A neutral O vacancy in Sr2Ca2Sb2O (Imm2) (35-atom cell) was studied in B3LYP+D4 (remark: doubtful), where its calculated largest energy gap near the Fermi level equals 1.180 eV.
Within r²SCAN, ordered In0.5Al0.5P (Cm) is found to have a harmonic mean of the directional hole effective masses of 0.366 mₑ.
The neutral point defect Va_{Ni} in lanthanum nickel silicide La2NiSi3 (P-6m2) (periodic cell with 24 atoms) was studied in LDA, where its average outward displacement of the defect's nearest neighbors equals 0.215 angstrom and its largest atomic shift in the host crystal equals 0.215 angstrom.
The neutral point defect Va_{Ti} in rock-salt TiN (Fm-3m) (32-atom supercell, N-rich conditions) was studied in MACE-MPA-0 (machine-learned potential), where its E_form equals 0.02 eV.
CdSiBi2 (I-42d) was studied in SevenNet-0 (machine-learned potential), where its volume equals 34.9 Å³ per atom.
Experimentally, BaTiS3 (P63/mmc) has a band gap of 0.27 eV (lowest infrared absorption edge). Within GGA-PBEsol, hexagonal BaTiS3 (P6_3/mmc) is found to have a calculated Eg of 0.00 eV.
The (010) surface plane of Ti-Mo compound TiMo (Cmmm) (7.0 Å thick layer) was studied in PET-OMat-S (machine-learned potential), where its surface energy per unit area equals 1.99 J/m^2.
the tantalum vanadium nitride Ta5VN6 (P-6) was studied in BLYP, where its density of states within about 0.4 eV of the Fermi energy equals 0.204 states/eV per atom.
Within SevenNet-l3i5 (machine-learned potential), the neutral point defect Zn_{Sn} in ZnSnPAs (R3m) (vs. pure elements, 28 atoms/cell) is found to have an E_form of 0.01 eV.
ordered CdS0.5Te0.5 (P3m1) was studied in GGA-PBE, where its a equals 4.434 angstrom, its c equals 7.276 angstrom, its crystal density equals 5.154 g/cm³, its mean distance to the closest neighbouring atom equals 2.647 angstrom and its average distance from Te to its 4 nearest neighbors equals 2.818 angstrom.
Within GGA-PBEsol, the (100) surface of CeCu2SiGe (I4mm) (4.1 Å film) is found to have a magnetic moment per atom of 0.17 Bohr magnetons per atom.
Within optB88-vdW, the marcasite FeTe2(001) surface (9.6 Å thick layer) is found to have a WF of 4.61 eV.
The neutral point defect Mo_{S} (site 2 of 2) in 3R-MoS2 (Mo-rich chemical potentials, 36 atoms per supercell, biaxial ε∥ = -1% in (0001)) was studied in rev-vdW-DF2, where its E_form equals 3.17 eV.
Within GGA-PBE, HfSiC2 (R3m) is found to have a lowest Γ-point phonon frequency excluding acoustic modes (imaginary reported as negative) of 129.7 cm-1.
Zn2AsBr (R3m) was studied in PBE+D3 (remark: doubtful: it includes the strain energy of another functional's geometry), where its ΔEf equals -0.39 eV/atom.
Within GGA-PBE, the neutral point defect Va_{Te} (next to 1 Bi and 2 Sb) in a sheet of Bi2InSbTe6 (periodic cell with 20 atoms) (remark: doubtful) is found to have an ionisation energy of 4.59 eV.
the β-Ta2N(10-10) surface (18.2 Å thick layer) was studied in GGA-PBEsol, where its density of states within about 0.2 eV of the Fermi energy equals 0.507 states/eV per atom.
Within GGA-PBE, the (101) surface of MnSn2 (I4/mcm) (4.1 Å film) is found to have a magnetic moment per atom of 1.02 Bohr magnetons per atom.
In experiments on bulk PtCoO2 (delafossite 3R, R-3m), the band gap is 0 eV (metallic, no gap). the PtCoO2 delafossite(11-20) surface (5.7 Å thick layer) was studied in GGA-PBE, where its calculated Eg equals 0.00 eV.
When bulk Si (diamond, Fd-3m) is measured, the smallest direct gap is 3.4 eV (approximate). Within HSE, the diamond cubic Si(001) surface (film thickness: 4.1 Å, termination: H) is found to have a calculated minimum direct band gap of 3.417 eV.
A neutral I vacancy in SbI3 (P-31m) (24-atom cell) was studied in PBE+D3(BJ), where its net spin magnetisation per cell equals 0.979 Bohr magnetons and its max. atomic spin moment ms equals 0.119 Bohr magnetons.
Within LDA, the Co-Cu-Ag compound Co2CuAg (Pmm2) is found to have a volume of 11.9 Å³ per atom.
TiTaO4 (I-4m2) was studied in GGA-PBEsol (remark: doubtful), where its density of states within about 0.4 eV of the Fermi energy equals 0.506 states/eV per atom and its spin polarisation near the Fermi level equals 74.14 %.
Experiment gives GaSe (P-6m2) an ionisation energy of 5.4 eV (ultraviolet photoemission in ultrahigh vacuum). A nanosheet of ε-GaSe (2-layer-thick film) was studied in LDA+SOC, where its ionisation energy equals 5.64 eV.